## silica (SiO2) [Pna21], (010) surface plane, 7.1 Å thick layer
HSE06@PBE results
E_vac − E_VBM: 9.36 eV
measured: SiO2 (amorphous): ionisation energy = 9.4 eV

## WZ indium arsenide (10-10), 14.9 Å thick layer
DFT (r2SCAN) results
E_vac − E_VBM: 5.08 eV
measured: InAs (F-43m): ionisation energy = 5.3 eV (photoemission threshold)

## ordered MgTe0.25Se0.75 (11-20) [R3m], 6.5 Å thick layer
DFT (PBEsol) results
E_vac − E_VBM: 5.55 eV

## alpha-tin selenide [Pnma], two-dimensional (2D) nanosheet, 1 layer thick
SCAN results
E_vac − E_VBM: 4.44 eV
measured: SnSe (orthorhombic (GeS-type, Pnma)): ionisation energy = 4.92 eV ((100) face, XPS secondary cut-off)